First-principles data

rocksalt NbN (at 10 gigapascals) was studied in r2SCAN, where its V/N equals 11 Å^3/atom. Measurements on NbN (Fm-3m) at ambient pressure find a volume of 10.50 Å³/atom (diffraction).